Q: What does r²SCAN give for Pb2CdSnS4 (space group R-3m)?
A: The hole effective mass (harmonic mean over directions) is 0.327 m0, the VRH shear modulus G is 26.69 GPa, the E_VRH is 70.21 GPa, the elastic stiffness coefficient c11 is 94.52 GPa and the elastic stiffness coefficient c12 is 47.76 GPa.

Task: estimate the r²SCAN result for Au1 Hf1 Ni2 Zr1 (space group Cmmm).
Answer: electronic DOS in a window of about ±0.2 eV centered on the Fermi energy 0.563 states/eV per atom

Q: What does PBEsol give for Ag5 Li3 (space group P4/mmm) (at 9 GPa)?
A: The electronic DOS in a window of about ±0.2 eV centered on the Fermi energy is 0.319 states/eV per atom.

Task: estimate the PET-MAD-S 1.6 (machine-learned potential) result for C5 Hf1 Ti3 W1 (space group R3m).
Answer: VRH shear modulus G 169.1 GPa, E_VRH 409.9 GPa, elastic stiffness coefficient c11 461.4 GPa, elastic stiffness coefficient c12 119.4 GPa, elastic stiffness coefficient c13 137.1 GPa and elastic stiffness coefficient c33 425.2 GPa

Q: What does r²SCAN give for Ti4Rh4AsP3 (space group P-43m)?
A: The median photon energy of the optical transitions is 3.676 eV.

Task: estimate the PBEsol result for V2CrRh5 (space group Cm).
Answer: electronic DOS in a window of about ±0.4 eV centered on the Fermi energy 0.974 states/eV per atom, largest atomic spin magnetic moment 0.364 μ_B and energy difference ΔE with respect to the Amm2 arrangement having 100% dissimilar-atom pairs 20.87 meV per atom

Task: estimate the PET-OMat-S (machine-learned potential) result for Fe2 Mg4 Ni1 Rh1 Sb4 (space group I222).
Answer: cell volume per atom 19 Å³ per atom

Q: What does PBEsol give for Ag1 Hf1 W1 (space group P4/nmm) (remark: without LO-TO splitting)?
A: The ω_max(Γ) is 210 1/cm.

Q: What does SevenNet-l3i5 (machine-learned potential) give for Be1 Cu2 Pb1 Se4 (space group Ama2) (+3% shear strain between [010] and [001])?
A: The strain energy is 1.045 meV per atom and the τ_shear is 0.482 GPa.

Q: What does HSE06 give for Ag2 Ca1 S2 (space group I41/amd)?
A: The ΔHf is -1.0 eV/atom.

Task: estimate the HSE06@PBE result for Ge4 N8 Si1 Sn1 (space group Pm).
Answer: computed lowest direct bandgap 3.358 eV

Q: What does MS0 give for Co1 Ru4 Zr5 (space group P4/mmm) (at 3 GPa)?
A: The computed energy band gap is 0.0 eV.

In experiments on unstrained SiO2 (Fd-3m), the volume is 15.04 Å³/atom (diffraction).
Q: What does Tersoff (force field) give for ideal beta-cristobalite SiO2 (+3% uniaxial strain along [111])?
A: The cell volume per atom is 18 Å³ per atom.

Task: estimate the SCAN result for dimorphite (As4S3) (space group Pnma).
Answer: hole effective mass (harmonic mean over directions) 1.815 m0

Q: What does r²SCAN give for F1 O3 Sr2 Y1 (space group P4/nmm)?
A: The ΔHf is -3.5 eV/atom.

Q: What does r²SCAN give for KCoBr3 (space group P63/mmc) (spins ferromagnetic)?
A: The cell volume per atom is 29 Å³ per atom.